- VGa (Cmcm), under biaxial strain of -1.5% in the (001) plane: CHGNet 0.3.0 (machine-learned potential) (remark: without LO-TO splitting) ω_max(Γ) 252 cm^-1
- Sc2TeSeH2 (P-6m2): PET-OMat-S (machine-learned potential) (remark: without LO-TO splitting) ω_max(Γ) 921 cm^-1
- Ga3Al4P7 (R3m): PBEsol (remark: without LO-TO splitting) ω_max(Γ) 471 cm^-1
- Hf2SnS4Se2 (P3m1): rVV10 (remark: without LO-TO splitting) ω_max(Γ) 317 cm^-1
- TiNbAu (P4/nmm), 16 GPa: r2SCAN (remark: without LO-TO splitting) ω_max(Γ) 281 cm^-1
- TiTaNbAl9 (Fmm2): MACE-MPA-0 (machine-learned potential) (remark: without LO-TO splitting) ω_max(Γ) 372 cm^-1
- TiBiS2 (P-6m2): HSE06 (remark: without LO-TO splitting) ω_max(Γ) 409 cm^-1
- CuSc2O (R3m), ε_biax = +3% in the (0001) plane, all other strains zero: PBEsol (remark: without LO-TO splitting) ω_max(Γ) 331 cm^-1
- CaGe2O5 (P-1), ε_biax = +2% in the (100) plane, all other strains zero: r2SCAN (remark: without LO-TO splitting) ω_max(Γ) 832 cm^-1
- BaPdZn2Si (I4mm): HSE06 (remark: without LO-TO splitting) ω_max(Γ) 267 cm^-1
- ZnSe (zinc monoselenide) (Fm-3m), under biaxial strain of +3% in the (001) plane: PET-OMat-S (machine-learned potential) (remark: without LO-TO splitting) ω_max(Γ) 100 cm^-1 [experiment: unstrained ZnSe (zinc blende, F-43m): highest zone-centre phonon 205 cm⁻¹ (powder, 300 K, Raman scattering)]
- GaAl3N4 (P-43m), -0.75% biaxial strain in the (001) plane: r2SCAN (remark: without LO-TO splitting) ω_max(Γ) 734 cm^-1
- LaAuZnGa2 (I-4m2): PBEsol (remark: without LO-TO splitting) ω_max(Γ) 228 cm^-1
- Be4Se3S (Amm2): r2SCAN+D3(BJ) (remark: without LO-TO splitting) ω_max(Γ) 589 cm^-1
- Ta2RuNiSn2 (I-42d): r2SCAN (remark: without LO-TO splitting) ω_max(Γ) 256 cm^-1
- chalcopyrite zinc germanium diarsenide (I-42d), under biaxial strain of +3.6% in the (110) plane: PBEsol (remark: without LO-TO splitting) ω_max(Γ) 257 cm^-1 [experiment: unstrained ZnGeAs2 (I-42d): highest zone-centre phonon 276 cm⁻¹ (room-temperature micro-Raman)]